Simulation summary

Experimentally, bulk ZnP2 (P43212) has a smallest direct gap of 2.46 eV (at an unstated temperature).
Q: What does GGA-PBEsol give for the (001) surface of alpha-ZnP2 [P43212] (18.4 Å film)?
A: The calculated E$_g$ (direct) is 1.663 eV.

Task: estimate the DFT-LDA result for ordered AgSbTe$_{1.5}$Se$_{0.5}$ [I4/mmm, no. 139] (remark: doubtful: it includes the strain energy of another functional's geometry).
Answer: formation energy from the elements -0.02 eV per atom

Task: estimate the r²SCAN result for In$_2$GaP$_2$Bi [P3m1, no. 156].
Answer: cell parameter a 4.271 angstrom and c-axis lattice parameter 10.47 angstrom

Task: estimate the PET-OMat-S+D3(BJ) (machine-learned potential) result for CuPt-ordered In$_{0.5}$Ga$_{0.5}$Sb [R3m, no. 160].
Answer: formation energy from the elements -0.04 eV per atom

Task: estimate the r²SCAN result for an In dopant on a Sn site (site 2 of 3) in ordered Sn$_{0.5}$Ge$_{0.5}$ [P3m1, no. 156] (substitution level 1/12).
Answer: D(E) averaged from about 0.4 eV below to about 0.4 eV above E$_F$ 0.125 states/eV per atom

Task: estimate the PET-OMat-S (machine-learned potential) result for TaNb$_2$N$_3$ [P-62m, no. 189].
Answer: formation energy from the elements -1.09 eV per atom

Task: estimate the MACE-MPA-0 (machine-learned potential) result for ordered Ga$_{0.4}$Al$_{0.6}$As$_{0.8}$Sb$_{0.2}$ [R3m, no. 160].
Answer: Voigt–Reuss–Hill shear modulus 30.89 GPa, Young's modulus (Voigt–Reuss–Hill average) 80.52 GPa, C$_{11}$ 117.4 GPa, C$_{12}$ 47.79 GPa, C$_{13}$ 39.18 GPa and C$_{33}$ 126.8 GPa

Q: What does r2SCAN+rVV10 give for a neutral Al vacancy (site 1 of 2) in InGa3Al2P6 [R3] (24-atom cell)?
A: The calculated electronic gap between occupied and empty levels is 0.000 eV.

Q: What does GGA-PBEsol give for a neutral missing Cd atom (site 2 of 3) in Cd$_3$Be$_3$S$_5$Se [P3m1, no. 156] (simulation box of 36 atoms) (remark: doubtful: the moment doesn't fit the electron count, so bands are partly filled on this k-mesh)?
A: The total spin moment per cell is 0.753 μ_B and the max. atomic spin moment m$_s$ is 0.151 μ_B.

Task: estimate the GGA-PBE result for neutral Cu on the Ca site in CaCuO$_2$ [P4/mmm, no. 123] (simulation box of 32 atoms).
Answer: D(E) averaged from about 0.4 eV below to about 0.4 eV above E$_F$ 0.253 states/eV per atom

When Rb2TeBr6 (Fm-3m) is measured, the optical gap is 2.07 eV (powder, UV-visible absorption edge).
Q: What does HSE06@PBE give for vacancy-ordered double perovskite Rb2TeBr6 [Fm-3m]?
A: The calculated widest band gap in the vicinity of the Fermi level is 2.661 eV and the calculated electronic gap between occupied and empty levels is 2.661 eV.

Task: estimate the DFT-LDA result for a Pb dopant on an In site in indium monobismuthide (InBi) [F-43m, no. 216] (substitution level 1/16).
Answer: D(E) averaged from about 0.4 eV below to about 0.4 eV above E$_F$ 0.156 states/eV per atom